formula	symmetry	case	functional	remark	calculated bandgap energy [eV]	lab value
HfN	No. 194	on the lattice of NbN	optB86b-vdW	-	0.00	unstrained HfN (Fm-3m): band gap 0 eV (a metal, no gap)
RuCoCuAl3	Amm2	+2.4% uniaxial strain along [100]	AM05	-	0.00	-
ScInSb2Te6	-	sheet	HSEsol	-	0.62	-
Cd2AsI	P-6m2	-	rev-vdW-DF2	-	0.00	-
InGaAlP3	No. 156	on the lattice of InGaAlAs3	PBE	-	0.46	-
TiNi2Ag	No. 225	-	PBEsol	-	0.00	-
α-GeS	-	-	rev-vdW-DF2	-	1.07	band gap 1.77 eV (298 K)
ScSbSeTe2	-	sheet, +2.4% biaxial strain in its plane	HSE06	-	1.19	-
ordered WSe1.5Te0.5	No. 164	-	PBE+D3(BJ)	-	0.45	-
SrHfO3	Pnma	-	PBE	-	4.17	SrHfO3 (Pnma): band gap 6.1 eV (film, spectroscopic ellipsometry)
MgP2TiTe6	C2	-	LDA	not the ground state	0.00	-
SnCdTe2	No. 166	-	r2SCAN	-	0.00	-
PdCuPtSn	F-43m	at 5 GPa	PBEsol	-	0.00	-
CdMnTe2	No. 8	+0.75% shear strain between [100] and [010]	HSEsol	-	2.16	unstrained CdMnTe2 (alloy, F-43m): band gap 2.1 eV (293 K, optical absorption edge)
Sb2Se2Te	R3m	-	GW (G0W0@PBE)	doubtful: the step to a band edge, which was taken from another method's bands, may not hold here	0.24	-
MnFePdNi5	No. 38	-	PBE	-	0.00	-
kyanite (Al2SiO5)	-	-	HSE06	-	7.76	band gap 9.4 eV (kyanite, 300 K, normal-incidence specular reflectance)
Lu2Si2O7	C2/m	on the lattice of Sc2Si2O7	rev-vdW-DF2	-	4.94	unstrained Lu2Si2O7 (C2/m): optical gap 7.15 eV (10 K, exciton peak in synchrotron VUV luminescence excitation)
LaMg2Al3	No. 191	on the lattice of LaPd2Al3	PBE	-	0.00	-
PtAg4	No. 229	-	PBEsol	-	0.00	-
ZrO2	Pca21	-2.4% uniaxial strain along [100]	LDA	-	3.80	unstrained ZrO2 (phase not stated): band gap 5.8 eV
wurtzite AlN	-	-	TPSS	-	4.15	band gap 6.28 eV (hexagonal, 0 K)
V2TaTiC4	No. 13	-0.75% biaxial strain in the (100) plane	r2SCAN	-	0.00	-
CdMg2ZnS3Se	Cm	-	PBE0@PBE	-	3.74	-